Simulation summary

TASK run on InSiTe3 (space group P-31m, #162), substitutional zinc impurity at the indium site, 1 in 6 finished: calculated maximum gap around the Fermi energy = 0.977 eV, calculated occupied-unoccupied gap = 0.000 eV
GGA-PBEsol run on CrPd4 (space group I4/m), (001) surface, 5.8 Å film (remark: not the ground state) finished: work function = 4.93 eV
SevenNet-l3i5 (machine-learned potential) run on WTiP2 (space group P-3m1, #164) finished: Hill-averaged shear modulus G_H = 80.14 GPa, modulus of elasticity (Hill average) = 207.1 GPa, second-order elastic constant C11 = 205.3 GPa, second-order elastic constant C12 = 102.9 GPa, second-order elastic constant C13 = 159.7 GPa, second-order elastic constant C33 = 349.0 GPa
MS-B86bl run on CaH2F4 (space group Fddd, #70), (010) facet, 12.6 Å film finished: IP = 8.59 eV
WC run on Fe2ZrBa3O9 (space group P-3m1, #164), substitutional calcium impurity at the barium site (site 2 of 2), 1 in 9 (remark: doubtful: it includes the strain energy of another functional's geometry) finished: energy of substitution = 0.51 eV
r²SCAN run on NiPd4Fe3 (space group C2/m, #12), substitutional aluminum impurity at the iron site (next to 4 Fe and 8 Pd), 1 in 12 finished: lattice parameter a = 5.437 Å, cell parameter along the b axis = 5.439 Å, c-axis length = 7.810 Å, mean distance between the dopant and its 12 nearest neighbours = 2.702 Å, relative variation of the volume per atom = 0.256 %
EV93 run on Y2Au2Sn (space group P42/mnm) finished: electronic DOS in a window of about ±0.4 eV centered on the Fermi energy = 0.471 states/eV per atom
GGA-PBEsol run on Cu4Ru2La3 (space group C2/m, #12) finished: minimum optical phonon frequency ω_min at the Γ point (imaginary modes negative) = 38.38 cm-1
LDA run on Ti3Sr2BaO9 (space group P4/mmm, #123) finished: calculated maximum gap around the Fermi energy = 1.746 eV, calculated occupied-unoccupied gap = 1.746 eV
HSE06 run on CrW2V5 (space group I4/mmm, #139) finished: calculated electronic band gap = 0.00 eV
r2SCAN-L run on Mo3S3I (space group R-3, #148), substitutional selenium impurity at the iodine site, 1 in 4 finished: electronic DOS in a window of about ±0.4 eV centered on the Fermi energy = 0.625 states/eV per atom
BLYP run on NiPdF2 (space group R-3m, #166), (11-20) facet, 8.6 Å film finished: work function = 3.99 eV
BEEF-vdW run on Al3PtTa2 (space group P63/mmc, #194) finished: V/N = 15.7 A^3/atom
r²SCAN run on MoTi3Si4 (space group Cmc21, #36), neutral boron interstitial defect, 32-atom cell finished: maximum host-atom displacement = 0.270 Å
HSE06 run on columbite-type SnO2, substitutional yttrium impurity at the tin site, 1 in 8 finished: calculated maximum gap around the Fermi energy = 2.485 eV, calculated occupied-unoccupied gap = 0.295 eV, net magnetic moment of the simulation cell (spin only) = 1 Bohr magnetons, largest local magnetic moment (spin contribution) = 0.376 Bohr magnetons [observed: SnO2 (Pbcn): band gap = 3.74 eV (film, optical transmission)]
r2SCAN-L run on CsBrF6 (space group R-3m, #166), (11-20) facet, 5.8 Å film finished: IP = 7.98 eV
HSE12s+SOC run on CuAg2Mg, slab model of the (100) surface, about 10 Å thick ({110} on the underlying tetragonal axes), with Cd for the outermost Ag finished: calculated electronic band gap = 0.00 eV
LDA run on HgZn2S3 (space group Cmc21, #36) finished: hole effective mass m_h* harmonically averaged over directions = 0.256 m_e
r2SCAN+SOC run on Ga3RhSc4 (space group P4/mmm, #123), (110) facet, 4.7 Å film finished: electronic DOS in a window of about ±0.2 eV centered on the Fermi energy = 0.990 states/eV per atom
WC run on CuRhHf4 (space group P4/mmm, #123), (110) facet, 9.0 Å film finished: work function = 3.57 eV
AM05 run on CaPd7 (space group Fm-3m), Au substituting for Pd (next to 12 Pd), 1 in 28 finished: electronic DOS in a window of about ±0.4 eV centered on the Fermi energy = 1.161 states/eV per atom
r2SCAN+D3(BJ)-ATM run on Ag4Cl3Br (space group I-42m, #121), substitutional tellurium impurity at the chlorine site (site 2 of 2), 1 in 12 (remark: doubtful: it includes the strain energy of another functional's geometry) finished: energy of substitution = 1.80 eV
rVV10 run on V2MnBr6 (space group C2/m), sheet, 2 layers (remark: not the ground state) finished: IP = 4.80 eV
r²SCAN run on GaAu2Mn (space group Fm-3m, #225), (110) facet, 6.7 Å film finished: magnetization M = 1.12 μB/atom
r²SCAN run on La2Cu4Ga3Sn (space group C222), Au substituting for Ga (5-fold site), 1 in 9 finished: electronic DOS in a window of about ±0.4 eV centered on the Fermi energy = 0.476 states/eV per atom
PBEsol+DMFT run on GaCr2C (space group R-3m, #166), (11-20) facet, 4.3 Å film finished: highest long-lived on-site d-electron moment in the paramagnetic (PM) phase = 1.387 Bohr magnetons, maximum short-time (τ = 0) d-shell moment = 2.391 Bohr magnetons, mass enhancement factor = 2.227
r2SCAN+SOC run on AgAuBaGe2 (space group I-4m2, #119), neutral vacant gold site, 25-atom cell, from the pure elements (remark: doubtful: it includes the strain energy of another functional's geometry) finished: E_f = 1.09 eV
WC run on Sn4Zn (space group Ccce, #68), (010) facet, 11.8 Å film (remark: doubtful: it includes the strain energy of another functional's geometry) finished: surface energy = 0.54 J/m²
r²SCAN run on GeSe2 (space group Fdd2, #43), substitutional rhodium impurity at the germanium site (site 2 of 2), 1 in 12 finished: net magnetic moment of the simulation cell (spin only) = 1 Bohr magnetons, largest local magnetic moment (spin contribution) = 0.404 Bohr magnetons
r2SCAN+SOC run on Au2RhSc (space group I4/mmm, #139) (remark: doubtful: it includes the strain energy of another functional's geometry) finished: ΔH_f = -0.71 eV/atom
BEEF-vdW run on Sn2CdPbS4 (space group Pm, #6) (remark: doubtful: the k-points may have missed a band edge, or a crossing of bands) finished: calculated maximum gap around the Fermi energy = 0.254 eV, calculated occupied-unoccupied gap = 0.254 eV
mTASK run on Li4Cl3Br (space group Pm-3m, #221) finished: lowest photon energy hν with α ≥ 10 μm⁻¹ = 10.23 eV, power reflection coefficient at 589 nm = 5.232 %, refractive index n (λ = 589 nm) = 1.593, k at 589 nm = 0.000, refractive index n (λ = 193 nm) = 1.719, k at 193 nm = 0.000